Calculations on orthorhombic Ir4 La2 Nb1 Ta3 (C222) with r2SCAN yield a mass per unit volume of 13.14 g cm⁻³, an average nearest-neighbor distance of 2.752 Å, a lattice parameter along the a axis of 6.319 Å, a b-axis length of 10.66 Å, a c lattice constant of 6.315 Å and an avg. distance from Ta to its 4 NNs of 2.582 Å.

Calculations on trigonal Al3 In1 N4 (P3m1) (at 8 GPa) with PBEsol yield a calculated smallest valence-to-conduction band gap at the same k-point of 1.457 eV.

With PBEsol, we obtain for tetragonal Ag1 Ti2 (I4/mmm) (uniaxially strained by +2% along [100]) (remark: without LO-TO splitting) a highest optical phonon frequency at Γ of 298 cm^-1.

With rVV10, we obtain for trigonal Hf2 S2 Se4 Sn1 (P3m1) an atomic volume of 25.1 Å^3/atom.

Calculations on PtCu3 (C2/m) (on the lattice of PtAu3) with LDA yield a D(E) averaged from about 0.2 eV below to about 0.2 eV above EF of 0.446 states/eV per atom and a ⟨vF⟩ of 5.884 10⁵ m/s.

With HSE06, we obtain for hexagonal C1 Si3 (P-6m2) (remark: without LO-TO splitting) a highest optical phonon frequency at Γ of 791 cm^-1.

Calculations on ZrHfSe2Te2 (P2/m) with rVV10 yield a formation energy per atom of -1.04 eV atom⁻¹.

In experiments on MgSiN2 (wurtzite-derived orthorhombic, Pna21), the highest zone-centre phonon is 1026 cm⁻¹ (powder, Raman). With PBEsol, we obtain for chalcopyrite MgSiN2 (I-42d) (remark: without LO-TO splitting) a highest optical phonon frequency at Γ of 866 cm^-1.